formula	symmetry	case	method	remark	result	lab value
KU2O6	P2_12_12_1	-	r2SCAN+U	-	atomic volume 16.9 Å³/atom	-
CrNiSi	Cmcm	-	r²SCAN	-	net magnetization 0.00 Bohr magnetons per atom	-
K6Ni5Mn6O23	P1	-	r2SCAN+U	the magnetic order is undecided	net magnetization 0.35 Bohr magnetons per atom	-
MgMoTeO6 (magnesium telluromolybdate)	P2_12_12	-	GGA-PBE	-	heat of formation -1.86 eV per atom	-
Cs2TiVF6	C2/m	-	r2SCAN+U	-	heat of formation -3.09 eV per atom	-
cubic perovskite potassium manganese chloride	-	-	r2SCAN+U	-	heat of formation -1.89 eV per atom	KMnCl3 (phase not stated): formation enthalpy -223.4 kcal/mol (298 K, solution calorimetry)
TlOsF6	R-3	-	r²SCAN	-	heat of formation -2.11 eV per atom	-
TaB2 (tantalum diboride)	P-6m2	-	r²SCAN	-	atomic volume 10.0 Å³/atom	TaB2 (P6/mmm): volume 8.81 Å³/atom (diffraction)
TlIrOCl4	C2/m	-	vdW-DF3-opt2	-	atomic volume 21.8 Å³/atom	-
GdPd2Sn	Fm-3m	compare: structure	PBEsol against the same structure	-	E − E_ref (PBEsol, ref: lower-energy structure in the trial report) 29 meV/atom	-
hexagonal cobalt(II) selenide	-	-	r²SCAN	-	atomic volume 15.6 Å³/atom	volume 15.12 Å³/atom (diffraction)
K3CrMn2P3	Pmmn	-	r²SCAN	-	density ρ 3.03 g/cm3; E_coh per atom 3.13 eV per atom; density of states at the Fermi energy 0.328 per eV per atom	-